Calculated properties

When the (100) ZnSnN2 surface (Pca2_1) (8.9 Å film) is calculated with DFT (r2SCAN) (remark: doubtful: it includes the strain energy of another functional's geometry), the surface energy σ is 1.31 J m-2.
We ran optB88-vdW on the neutral point defect Cu_Al (site 2 of 4) in CuAl7 (C2/m) (32-atom cell, Al-rich) (remark: doubtful: it includes the strain energy of another functional's geometry) and found that its formation enthalpy is -0.08 eV.
When a (110) film of Cs2PtBr6 (about 8 Å thick, with H for the outermost Br) is calculated with DFT-PBEsol, the EA is 2.97 eV.
When the (010) In2GaSb2Bi surface (Imm2) (6.9 Å film) is calculated with DFT-PBEsol, the electron work function is 4.52 eV.
When Cu substituting for Cd in MgCdZnO3 (Imm2) (1 in 5) is calculated with r2SCAN+rVV10, the calculated widest band gap in the vicinity of the Fermi level is 0.664 eV and the calculated occupied-unoccupied gap is 0.664 eV.
We ran DFT-PBE on the (110) CsCl-type HfRu surface (9.2 Å film) and found that its calculated band gap is 0.00 eV.
When a (001) film of NiCu4 (about 11 Å thick ({311} on the underlying cubic axes)) is calculated with DFT-PBE, the length of lattice vector a is 2.551 Å, the cell length b is 8.449 Å, the mean nearest-neighbor separation is 2.493 Å and the thickness between the outermost atoms is 9.551 Å.
When ZrSnSe4 (P2/m) is calculated with DFT (LDA), the D(E) averaged from about 0.2 eV below to about 0.2 eV above EF is 0.263 states/eV per atom.
When the (100) surface of CdZn2S2Se (Imm2) (8.0 Å film) is calculated with Stillinger-Weber (force field), the surface energy σ is 0.99 J m-2.
When NiAs-type CrTe (P6_3/mmc) is calculated with MACE-MPA-0 (machine-learned potential), the cell volume per atom is 23.3 Å3/atom. When CrTe (P63/mmc) is measured, the volume is 21.31 Å³/atom (diffraction).
When a (100) film of MgFeF4 (about 10 Å thick ({110} on the underlying tetragonal axes)) is calculated with DFT-PBEsol, the highest spin moment of any atom is 3.461 μ_B.
We ran DFT (LDA) on a (11-20) film of NaYF4 (about 8 Å thick ({110} on the underlying cubic axes), with Sc for the outermost Y) and found that its EA is 2.06 eV.
When the neutral point defect V_Se in B1 PbSe (32-atom cell, Se-rich) is calculated with WC (remark: doubtful: it includes the strain energy of another functional's geometry), the formation enthalpy is 2.33 eV.
When a sheet of BiSbSeTe2 (R3m) (3 layers) is calculated with r2SCAN+D3(BJ) (remark: doubtful), the ionisation energy is 4.80 eV.
We ran PBE0 on HfSiC2 (R3m) and found that its calculated widest band gap in the vicinity of the Fermi level is 2.705 eV and its calculated occupied-unoccupied gap is 2.705 eV.
We ran LDA (VWN) on a sheet of InTe (P-6m2) (2 layers) and found that its electron effective mass m* is 0.11 m₀.